compound & symmetry & case & method & remark & computed band gap [eV] & experimental value \\
\hline
Cd30SnSe21S11 & Cm & - & HSE06 & - & 1.42 & - \\
tetragonal HfN₂Tm & I4₁/amd & - & r²SCAN & 4f levels left out & 0.00 & - \\
rhombohedral AlCaO₆PbTa & R3 & - & G0W0 with spin-orbit coupling & - & 4.84 & - \\
tetragonal HgMg₂S₄Zn & I4̄2m & - & HSE06 & - & 2.80 & - \\
Li5AgO4 & C2/m & - & r²SCAN & - & 1.78 & - \\
monoclinic ordered Hf₀.₅Zr₀.₅O₂ & P2/c & - & HSE06 & - & 6.12 & - \\
cubic ordered Sr₀.₇₅Ca₀.₂₅Bi₃ & Im3̄m & - & r2SCAN+rVV10 & - & 0.00 & - \\
rhombohedral Ba₅H₁₈K₂Mg₃ & R3̄m & - & DD-RSH-CAM with spin-orbit coupling & - & 3.52 & - \\
tetragonal CaN₄ & I4₁/amd & - & PBEsol & - & 0.00 & - \\
orthorhombic AgAlAs₂Li₄Se & Cccm & - & HSE06 & - & 2.09 & - \\
orthorhombic La₃NbO₇ & Cmcm & - & HSE06 & - & 4.46 & La3NbO7 (phase not stated): band gap 3.9 eV (powder) \\
Ca3HfSnO7 & Cc & - & HSE06 & - & 5.06 & - \\
monoclinic potassium lithium tungstate & Cc & - & HSE06 & - & 6.61 & - \\
tetragonal Al₂As₄BeGe & I4̄ & - & r2SCAN+rVV10 & - & 1.09 & - \\
triclinic GdHf₆O₁₆Pa & P1 & - & HSE06 & - & 4.92 & - \\
MgHgGe2P4 & I-4 & - & an optimally tuned hybrid with spin-orbit coupling & - & 1.79 & - \\
cubic mercury indium selenide & Fd3̄m & - & HSE06 & - & 0.38 & HgIn2Se4 (I-4): band gap 1.58 eV (experimental column of Table 2) \\
monoclinic arsenic monosulfide & C2/c & - & DD-RSH-CAM with spin-orbit coupling & - & 2.77 & As4S4 (P21/c): band gap 2.4 eV (single crystal, photoconductivity threshold) \\
monoclinic O₃PtSe & P2₁/m & - & HSE06+D3 & - & 3.36 & - \\
orthorhombic La₄O₄S₂Se & Amm2 & - & DD-RSH-CAM with spin-orbit coupling & - & 3.62 & - \\
NaTlCu12Al16Th2O48 & F23 & - & HSE06 & - & 2.74 & - \\
orthorhombic Be₅Ge₂N₁₀Si₃ & Pna2₁ & - & r²SCAN & - & 5.40 & - \\
Lu15TaW7TcO48 & P1 & - & r²SCAN & - & 1.94 & - \\
Lu17Al15O48 & P-1 & - & HSEsol & - & 7.33 & - \\
trigonal Ge₄Na₂Ni₃ & P3̄m1 & - & r2SCAN+rVV10 & - & 0.00 & - \\
Na8Mg9Al6SiP16 & P1 & - & r²SCAN & - & 2.03 & - \\
tetragonal Pb₁₅PdS₃₂ & I4 & - & HSE06 & - & 0.92 & - \\
orthorhombic BiCa₆Cu₆P₄Sb & Amm2 & start: HSE06 & GW (G0W0 from HSE06) & - & 0.51 & - \\
LiInSe2 & P-4m2 & - & r2SCAN+rVV10 & - & 1.69 & LiInSe2 (Pna21): band gap 2.85 eV \\
Ba4HfBi4 & P-43n & - & HSE06 & - & 1.43 & - \\
NaLi3CaGd4Mg3Si4O16F8 & C2 & - & HSE06 & - & 5.88 & - \\
rhombohedral B₁₄Mg₆O₃₀S & R3 & - & HSE06 & - & 5.64 & - \\